First-principles data

DFT (PBEsol) predicts that CrBrCl (P4/nmm) has a density of electronic states g(E) within roughly 0.2 eV on either side of the Fermi level of 1.389 states/eV per atom, a degree of spin polarisation around EF of 100 % and a largest local magnetic moment (spin contribution) of 3.843 μB.

HSE03 gives silver iron oxide (Cmcm) (uniaxially strained by +3% along [100], zero transverse strain) a largest local magnetic moment (spin contribution) of 4.067 μB.

DFT (LDA) gives GeSi2O6 (C222) (ε_biax = -2% in the (100) plane) (remark: doubtful) a directional harmonic mean hole mass ⟨1/mh*⟩⁻¹ of 2.607 m₀.

revPBE+D3(BJ) predicts that SnGeSi2O8 (Pmmm) (uniaxially strained by +1.5% along [010]) has a theoretical minimum direct energy gap of 1.952 eV.

DFT (PBE) gives fcc platinum a density of electronic states g(E) within roughly 0.2 eV on either side of the Fermi level of 1.867 states/eV per atom, a mean magnitude of the group velocity on the Fermi surface of 4.136 10⁵ m/s, a Voigt–Reuss–Hill shear modulus of 60.45 GPa, a Hill Young's modulus EH of 167.9 GPa, a single-crystal elastic constant C11 of 313.8 GPa and a single-crystal elastic constant C12 of 221.1 GPa. In the lab, it shows a shear modulus of 62.2 GPa, a Young's modulus of 168 GPa (isotropic), a C11 of 346.7 GPa (cubic, single crystal) and a C12 of 251 GPa (cubic, single crystal, 298 K).

DFT (PBE) gives Hg2SSe (P3m1) a theoretical density of 7.352 g cm⁻³, an average nearest-neighbour interatomic distance of 2.635 angstrom, a lattice constant a of 4.337 angstrom, a unit cell dimension c of 21.31 angstrom and an average of the 4 shortest interatomic distances from the Hg site of 2.659 angstrom.

DFT (r2SCAN) gives SnPb5Si2 (P3m1) an average volume per atom of 34.9 Å³ per atom.

PET-OMat-S (machine-learned potential) predicts that Sr3CuFe2O6 (P4/mmm) has a bulk modulus K of 97 GPa.

DFT (PBE) predicts that Ga7P3Sb4 (Imm2) has an average volume per atom of 25.8 Å³ per atom.

GW (G₀W₀@LDA) gives Mo2Se3Te (P3m1) (-1.2% biaxial strain in the (0001) plane) a theoretical minimum direct energy gap of 1.548 eV. Experiment gives Mo2Se3Te (alloy, P63/mmc) an optical gap of 1.42 eV (1 layer, photoluminescence peak).

DFT (PBEsol) gives AgVS2 (C2/m) a density of electronic states g(E) within roughly 0.4 eV on either side of the Fermi level of 0.451 states/eV per atom.

PBE+D3(BJ) gives Ba2LaNbO6 (C2/m) an average volume per atom of 16.1 Å³ per atom. As measured, it has a volume of 16.10 Å³/atom (diffraction).

HSE06@PBE gives Hf3ZrS8 (I-42m) a theoretical VBM–CBM gap of 2.06 eV.

PET-OMAD-S (machine-learned potential) gives Al7P4As3 (Cm) a bulk modulus K of 77 GPa.

PET-OMAD-S (machine-learned potential) gives chalcopyrite zinc silicon diarsenide (lattice fixed to that of ZnGeAs2) a single-crystal elastic constant C44 of 54.43 GPa, a Voigt-Reuss-Hill Poisson ratio ν_VRH of 0.207, a longitudinal wave speed cL in a polycrystal of 5.051 km s⁻¹, an aggregate shear-wave velocity VS of 3.071 km s⁻¹ and a Debye temperature derived from elastic moduli of 358.2 K. Measurements on unstrained ZnSiAs2 (chalcopyrite, I-42d) find a Debye temperature of 346.6 K (calorimetric, extrapolated to 0 K, heat capacity).

SevenNet-l3i5 (machine-learned potential) predicts that Cu4NBr (P-43m) has a lowest optical-branch frequency at the BZ center (negative for an imaginary mode) of -66.17 cm⁻¹.